WV$_3$Si$_2$Ge$_2$ (Pm, monoclinic), +4.5% [010]/[100] shear strain by rSCAN -> mean density of states in a window of roughly ±0.2 eV centred on E$_F$ 0.573 states/eV per atom
WMoSe$_4$ (P-6m2, hexagonal), under biaxial strain of +2% in the (0001) plane by GFN1-xTB (tight binding) (remark: doubtful: it relaxed to a cell whose proportions differ from the given one's by over 8%) -> theoretical direct band gap 1.103 eV; vs lab value: unstrained WMoSe4 (alloy, P63/mmc): smallest direct gap 1.56 eV (optical absorption at room temperature)
GaS, nanosheet, +4.5% in-plane biaxial strain by PBE0@PBE -> theoretical band gap 2.9 eV
FeNi$_2$ (I4/mmm, tetragonal) by LAK -> mean density of states in a window of roughly ±0.2 eV centred on E$_F$ 0.628 states/eV per atom, average electron speed at the Fermi level 4.702 10⁵ m/s, electron spin polarization in an energy window around E$_F$ -57.55 %, highest spin magnetic moment among all atomic sites 3.037 Bohr magnetons
MnAuNiIn (F-43m, cubic), +1.12% [110]/[001] shear strain by MACE-MPA-0 (machine-learned potential) -> strain energy 0.282 meV atom⁻¹, shear stress 0.499 GPa
Y$_3$LuO$_6$ (R3, rhombohedral), under biaxial strain of +1.2% in the (0001) plane by SevenNet-0 (machine-learned potential) -> strain energy 3.625 meV atom⁻¹, mean in-plane normal stress in the tension-positive convention 3.323 GPa
BaPbTi$_2$O$_6$ (Pmm2, orthorhombic), under biaxial strain of +0.8% in the (010) plane by PBE (remark: doubtful: it relaxed to a cell whose proportions differ from the given one's by over 8%) -> theoretical band gap 2.1 eV
B2NP (P-6m2) by vdW-DF (remark: doubtful: the gap is so narrow that the bands may be inverted) -> m$_e$* 0.07 m0
ScNbSi$_2$ (Pmn2$_1$, orthorhombic), under biaxial strain of -1.2% in the (010) plane by PET-MAD-S 1.6 (machine-learned potential) -> average volume per atom 16 Å^3/atom
AuCdSn$_2$ (P-6m2, hexagonal), +2.4% [11-20] uniaxial strain, lateral dimensions fixed by SevenNet-l3i5 (machine-learned potential) -> strain energy 2.618 meV atom⁻¹, uniaxial stress (tension positive) 1.286 GPa
La$_2$ScFeO$_6$ (R-3, rhombohedral) by r2SCAN -> theoretical band gap 1.5 eV
TaRePb2Si2 (C2/m) by PBEsol -> E$_f$ 0.4 eV per atom